tetragonal ordered Ba0.5Sr0.5HfO3 [P4/mmm], P4/mmm ordering, 67% unlike pairs | MACE-MPA-0 (machine-learned potential) | E_rel (reference: P4/mmm ordering, 33% unlike pairs) 1.817 meV per atom
cubic CdCo3N [Pm-3m], spin polarization neglected | r2SCAN meta-GGA (remark: doubtful: it includes the strain energy of another functional's geometry) | total energy with respect to the ferromagnetically initialised solution 237.8 meV per Co atom
beta-tridymite SiO2 [P63/mmc] | r2SCAN meta-GGA | volume per atom 17 Å^3/atom; vs experiment: volume = 15.23 Å³/atom (diffraction)
trigonal Hg5ZnTe6 [P31m] | Stillinger-Weber (force field) (remark: without LO-TO splitting) | highest Γ-point phonon frequency 250 cm^-1